First-principles data

compound  symmetry  case  functional  remark  result  observed
CrSiTe$_3$  -  sheet  HSE06 hybrid DFT  -  largest local spin magnetic moment μ$_{spin}$ 3.451 μB  -
CdI2-type GeI$_2$  #164  sheet, 4-layer  rev-vdW-DF2  -  theoretical minimum direct energy gap 2.023 eV  bulk GeI2 (P-3m1): band gap 2.59 eV (optical measurement)
B$_3$N$_2$As  #44  (1 0 0)-oriented surface, film 5.7 angstroms in thickness  MACE-MPA-0 (machine-learned potential)  -  surface energy -1.06 J m-2  -
ZnSiO$_3$  #44  neutral vacancy on the silicon sublattice (site 2 of 2), calculated in a cell of 30 atoms  GGA-PBEsol  -  average outward relaxation of the first-neighbor shell around the defect 0.220 Å; largest atomic shift in the host crystal 0.976 Å  -
PdSe  #194  (11$\bar{2}$0)-oriented surface, film 5.7 angstroms in thickness  BLYP  -  workfunction 4.70 eV  -
GaAlAs$_2$  #156  lead at the aluminum position (site 3 of 3), site fraction 1/12  HSE06 hybrid DFT  doubtful: a missing or small moment may come from starting with too little spin, or none  theoretical widest band gap in the vicinity of the Fermi level 0.370 eV; theoretical E$_{LUMO}$ − E$_{HOMO}$ 0.000 eV; net spin magnetic moment per cell 0.000 μB; largest local spin magnetic moment μ$_{spin}$ 0.000 μB  -
rutile TiO$_2$  -  (1 0 0)-oriented surface, film 11.5 angstroms in thickness  rSCAN  -  E$_{vac}$ − E$_{VBM}$ 8.09 eV  TiO2 (P42/mnm): ionisation energy 7.36 eV (single crystal, (001) face, photoelectron spectroscopy)
wurtzite ZnTe  P63mc  neutral Zn vacancy, 36-atom cell  GGA-PBE  -  average outward relaxation of the first-neighbor shell around the defect -0.150 Å; largest atomic shift in the host crystal 0.209 Å  -
SrCaCd2  Fm-3m  -  revPBE  -  ΔH$_f$ -0.32 eV per atom  -
Ti$_3$Cu$_2$Al  #59  (0 1 0)-oriented surface, film 8.3 angstroms in thickness  DFT-LDA  -  surface energy 2.25 J m-2  -
Pb$_4$HfZrSn$_2$O$_{12}$  #38  -  GGA-PBEsol  -  crystallographic density D$_x$ 9.067 g/cc; mean nearest-neighbour distance 2.127 Å; lattice parameter along the a axis 8.163 Å; unit cell dimension b 8.204 Å; unit-cell parameter c 8.356 Å; average distance from Zr to its 6 nearest neighbors 2.084 Å  -
GaSe  #140  -  PET-OMat-S (machine-learned potential)  -  mean atomic volume 24.3 Å^3/atom  GaSe (P63/mmc): volume 24.13 Å³/atom (diffraction)